First-principles data

We ran DFT-LDA on CdZnSSe [P3m1] and found that its theoretical minimum direct band gap is 0.675 eV. Experimentally, Cd0.5Zn0.5S0.5Se0.5 (wurtzite, P63mc) has a band gap of 2.43 eV (film, 300 K, optical transmission).

We ran DFT (PBEsol) on a (110)-oriented film of BPC2 (thickness ≈ 11 Å, indexed as {112} in the underlying tetragonal cell, Ga substituted for the outermost B) and found that its theoretical minimum direct band gap is 0.927 eV.

We ran HSE06@PBE on a (010) slab of Na2Zn2S3 [P21/c] (10.6 Å slab) and found that its theoretical minimum direct band gap is 3.462 eV. As measured, bulk Na2Zn2S3 (C2/c) has a band gap of 3.6 eV (powder, diffuse reflectance).

When AgRhO2 [P63/mmc] is calculated with DFT (PBEsol), the theoretical minimum direct band gap is 0.650 eV.

We ran DFT (PBEsol) on the (100) surface of InGaS2 [Pmn21] (7.5 Å film) and found that its theoretical minimum direct band gap is 1.448 eV.

When a 2D form of alpha-stannous oxide (number of layers: 1) is calculated with DFT-LDA, the theoretical minimum direct band gap is 3.077 eV. In the lab, bulk SnO (P4/nmm) shows a smallest direct gap of 2.27 eV.

We ran HSE06 hybrid DFT on a (11-20) slab of SnGeSeTe [R3m] (6.4 Å slab) and found that its theoretical minimum direct band gap is 1.318 eV.

We ran HSEsol on a (110) slab of zinc-blende Si0.5Ge0.5 (9.9 Å film with H-terminated surfaces) and found that its theoretical minimum direct band gap is 1.679 eV.

We ran DFT (PBE) on the (10-10) surface of 2H-AuAlO2 [P63/mmc] (7.6 Å film) and found that its theoretical minimum direct band gap is 1.588 eV.

We ran RPBE+D3 on the (100) surface of GeSi2N4 [P21/m] (13.5 Å film) and found that its theoretical minimum direct band gap is 1.614 eV.

When a (11-20) slab of B2NP [P3m1] (7.2 Å slab) is calculated with HSE06 hybrid DFT, the theoretical minimum direct band gap is 1.974 eV.

We ran DFT-LDA on a (100) slab of zinc metasilicate [C2/m] (5.9 Å slab) and found that its theoretical minimum direct band gap is 3.357 eV.